First-principles data

VCu7 [Fm-3m]
functional: HSE06
volume: 12.6 Å³/atom

Hf2ZrTiS8 [Pm]
functional: vdW-DF3-opt2
remark: doubtful: it includes the strain energy of another functional's geometry
formation energy: -1.66 eV/atom

F6 Sr1 Zr1 [Fm-3m]
functional: r2SCAN
remark: doubtful
mean electron effective mass: 3.52 m_e

Nb1 V3 [P4/mmm]
functional: PBEsol
density: 7.208 g/cm³
mean distance to the nearest neighbour: 2.639 Å
lattice constant a: 4.300 Å
lattice constant c: 3.061 Å
mean distance from the Nb site to its 8 nearest neighbours: 2.639 Å

Ta3ZrW2 [P4/mmm]
functional: r2SCAN
remark: without LO-TO splitting
highest zone-center phonon frequency: 185 cm-1

Mg1 Pd5 [P-62m]
functional: r2SCAN
Drude plasma energy (mean over directions): 3.818 eV
Drude plasma energy (in the basal plane): 3.890 eV
Drude plasma energy (along c): 3.670 eV
resistivity times mean free path, ρλ (mean over directions): 12.58 10⁻¹⁶ Ω m²
resistivity times mean free path, ρλ (in the basal plane): 12.32 10⁻¹⁶ Ω m²
resistivity times mean free path, ρλ (along c): 13.14 10⁻¹⁶ Ω m²

Al6As5Sb [P3m1]
functional: r2SCAN
hole mass (harmonic mean over directions): 0.298 m_e

Au2 Ge2 Y1 [I4/mmm], constrained to the YPd₂Ge₂ lattice
functional: r2SCAN
remark: without LO-TO splitting
highest zone-center phonon frequency: 341 cm-1

trigonal BaSi2 [P-3m1], -2.4% uniaxial strain along [11-20], other dimensions held
functional: r2SCAN
mean distance to the nearest neighbour: 2.697 Å
shortest distance from Ba to its first shell of neighbours: 3.285 Å
longest distance from Ba to its first shell of neighbours: 3.321 Å

B1 Cr1 [Cmcm], +3.6% shear deformation between [100] and [010]
functional: r2SCAN
density of states within about 0.2 eV of the Fermi level: 0.607 states/eV per atom
mean Fermi velocity: 3.610 10⁵ m/s
energy relative to the unstrained cell: 7.967 meV/atom
shear stress: 8.586 GPa

Al1 Ga1 P1 Sb1 [Pmm2], (010) biaxial strain, ε∥ = +3%, ε⊥ = 0
functional: r2SCAN
energy relative to the unstrained cell: 21.11 meV/atom
mean in-plane stress, positive in tension: 4.350 GPa

Ag1 Ru1 Zn2 [P4/mmm], constrained to the RuCuZn₂ lattice
functional: HSE06
density of states within about 0.2 eV of the Fermi level: 0.256 states/eV per atom

Al1 In1 N4 Sc2 [Pm], under uniaxial strain of -1% in the [010] direction
functional: r2SCAN
volume: 13.5 Å³/atom

In3 Pd2 Pt1 [P4/mmm]
functional: HSEsol+SOC
calculated band gap: 0.00 eV

ordered Si₀.₂₅Sn₀.₇₅O₂ [C2/m]
functional: PBEsol
volume: 11.0 Å³/atom

Cu1 Ir1 Mg4 [I422], at 7.5 gigapascals
functional: vdW-DF-cx
volume: 16.7 Å³/atom

ordered Si₀.₅Ge₀.₅ [Fmmm]
functional: M06-SX
calculated smallest direct gap: 0.535 eV

Hg6 S2 Se1 Te3 [P3m1]
functional: PET-OMat-S (machine-learned potential)
bulk modulus: 38 GPa

α-CdP₂, -1.5% [010] uniaxial strain, lateral dimensions fixed
functional: r2SCAN
remark: without LO-TO splitting
highest zone-center phonon frequency: 469 cm-1
measured: unstrained CdP2 (P43212): highest zone-centre phonon = 465.7 cm⁻¹ (single crystal, infrared reflectance)

Ca5AsP7 [Cm]
functional: LDA
remark: doubtful: it includes the strain energy of another functional's geometry
formation energy: -0.98 eV/atom

Ag1 Bi1 F4 [I4₁/amd]
functional: HSE06
lowest optical phonon at the zone centre (negative if imaginary): -50.28 cm⁻¹

Hf1 Pd5 [P2/m]
functional: r2SCAN
volume: 15.6 Å³/atom

Li2HfI6 [R-3]
functional: DD-r2SCANH
calculated smallest direct gap: 3.875 eV

Al2 Ga3 In1 N6 [P3m1]
functional: PBEsol
remark: without LO-TO splitting
highest zone-center phonon frequency: 785 cm-1

Ca1 N2 O2 Sc2 Sr1 [Pm]
functional: HSE06
formation energy: -2.22 eV/atom

Cd1 Te6 Zn5 [R3m]
functional: HSE06
remark: doubtful: it includes the strain energy of another functional's geometry
formation energy: -0.60 eV/atom

Pb3 S4 Zn1 [Amm2]
functional: LDA
remark: doubtful: the gap is so narrow that the bands may be inverted
hole mass (harmonic mean over directions): 0.201 m_e

Ge1 N2 O1 Ti1 [Cc]
functional: MACE-MPA-0 (machine-learned potential)
volume: 15.9 Å³/atom

Ag1 Co2 Si2 [P4/mbm]
functional: MACE-MPA-0 (machine-learned potential)
remark: without LO-TO splitting
highest zone-center phonon frequency: 332 cm-1

Ir1 Ni1 P2 Y1 [I-4m2]
functional: PBEsol
remark: without LO-TO splitting
highest zone-center phonon frequency: 418 cm-1

Ag1 Al6 Ti1 [P4/mmm]
functional: r2SCAN
formation energy: -0.13 eV/atom

In4AlP4Sb [Imm2], -0.75% uniaxial strain along [010]
functional: r2SCAN
energy relative to the unstrained cell: 0.427 meV/atom
uniaxial stress, positive in tension: -0.698 GPa